First-principles data

rev-vdW-DF2 run on orthorhombic CsB₃O₅ (space group P2₁2₁2₁, no. 19) finished: theoretical band gap = 5.41 eV; vs measured: optical gap = 7.42 eV (absorption edge)
HSEsol run on pyrochlore Yb₂Ti₂O₇ finished: theoretical band gap = 4.17 eV
r2SCANh run on corundum (Al₂O₃) finished: theoretical band gap = 8.17 eV; vs measured: band gap = 8.8 eV (α (sapphire))
r2SCAN+rVV10 run on triclinic KSbSe₂ (space group P1̄, no. 2) finished: theoretical band gap = 1.64 eV
B3LYP run on chalcopyrite CdSiAs2 (space group I-42d), on the r2SCAN structure finished: theoretical band gap = 1.61 eV; vs measured: band gap = 1.55 eV (chalcopyrite)
HSE06 with spin-orbit coupling run on chalcopyrite CuInS₂ (space group I4̄2d, no. 122), using the r²SCAN-relaxed structure finished: theoretical band gap = 1.18 eV; vs measured: band gap = 1.55 eV (chalcopyrite, single crystal, optical absorption)
PBE0 run on orthorhombic InVO₄, using the r²SCAN-relaxed structure finished: theoretical band gap = 5.47 eV
B3LYP run on α-Li₃N, using the r²SCAN-relaxed structure finished: theoretical band gap = 2.67 eV; vs measured: band gap = 2.2 eV (300 K)
r2SCAN0 run on h-TbInO₃, using the r²SCAN-relaxed structure (remark: 4f levels left out) finished: theoretical band gap = 4.53 eV
an optimally tuned hybrid run on monoclinic Na₂Ti₆O₁₃ (space group C2/m, no. 12), using the r²SCAN-relaxed structure finished: theoretical band gap = 5.12 eV; vs measured: band gap = 3.5 eV (powder)
PBE0 run on orthorhombic CsCdAuS₂ (space group Cmme, no. 67) finished: theoretical band gap = 3.81 eV; vs measured: CsCdAuS2 (orthorhombic): band gap = 3.06 eV
r2SCAN run on cubic Tl₃VS₄ (space group I4̄3m, no. 217) finished: theoretical band gap = 2.18 eV; vs measured: band gap = 1.76 eV (cubic, photoconductivity)
rev-vdW-DF2 run on orthorhombic BaSn₂S₅ (space group Pccn, no. 56) finished: theoretical band gap = 1.40 eV; vs measured: BaSn2S5 (orthorhombic): band gap = 2.35 eV (single crystal, approximate value)
B3LYP run on β-LiGaO₂ finished: theoretical band gap = 5.32 eV; vs measured: band gap = 5.2 eV
vdW-DF-cx run on antifluorite K₂Se finished: theoretical band gap = 2.17 eV
HISS run on alpha-CuN₃, using the r²SCAN-relaxed structure finished: theoretical band gap = 2.80 eV; vs measured: band gap = 4.17 eV
r2SCAN0 run on trigonal CaI₂ (space group P3̄m1, no. 164), r2SCAN+rVV10 optimized structure finished: theoretical band gap = 5.54 eV; vs measured: band gap = 6.0 eV
DD-r2SCANH with spin-orbit coupling run on antifluorite Na₂Se, r2SCAN+rVV10 optimized structure finished: theoretical band gap = 4.07 eV
revTPSS run on orthorhombic Ba₃GeS₅ (space group Pnma, no. 62) finished: theoretical band gap = 2.27 eV; vs measured: band gap = 3.0 eV (orthorhombic, single crystal)
revPBE run on chalcopyrite CuAlSe₂ (space group I4̄2d, no. 122) finished: theoretical band gap = 0.82 eV; vs measured: band gap = 2.71 eV (chalcopyrite)
r2SCAN run on orthorhombic SrZrO₃ (space group Pnma, no. 62) finished: theoretical band gap = 4.28 eV
HSE06 run on tetragonal NaYTe₄O₁₀ (space group P4₂/nbc, no. 133) finished: theoretical band gap = 4.53 eV
QSGW run on chalcopyrite AgAlTe₂, r2SCAN+rVV10 optimized structure finished: theoretical band gap = 2.71 eV; vs measured: band gap = 2.3 eV
RPBE run on c-In₂O₃ finished: theoretical band gap = 0.91 eV; vs measured: band gap = 2.9 eV (cubic bixbyite, indirect)
vdW-DF3-opt2 run on RbPSe6 (space group Pca21) finished: theoretical band gap = 1.57 eV
HSE06 run on orthorhombic KIn(TeO₃)₂ (space group Pnma, no. 62) finished: theoretical band gap = 4.29 eV
PBE0 run on orthorhombic BiNbO₄ (space group Pnna, no. 52) finished: theoretical band gap = 5.15 eV; vs measured: band gap = 3.08 eV (powder, diffuse reflectance)
r2SCAN0 run on β-RuP₄ (space group P1̄, no. 2), using the r²SCAN-relaxed structure finished: theoretical band gap = 2.75 eV; vs measured: band gap = 0.64 eV (h, triclinic, powder, 400 to 550 K, thermal gap, twice the resistivity activation energy, resistivity vs temperature)
HISS run on cubic Cs₂SnI₆ (space group Fm3̄m, no. 225), r2SCAN+rVV10 optimized structure finished: theoretical band gap = 1.02 eV
HSE06+D3 run on baghdadite (Ca₃ZrSi₂O₉) finished: theoretical band gap = 6.47 eV
r2SCAN+D4 run on Tl2Ba2CaCu2O8 (space group I4/mmm) finished: theoretical band gap = 0.00 eV
optB88-vdW run on alpha-Cs3Sb2Cl9 (space group P321) finished: theoretical band gap = 2.34 eV; vs measured: optical gap = 2.86 eV (single crystal, 295 K, UV-vis absorption edge)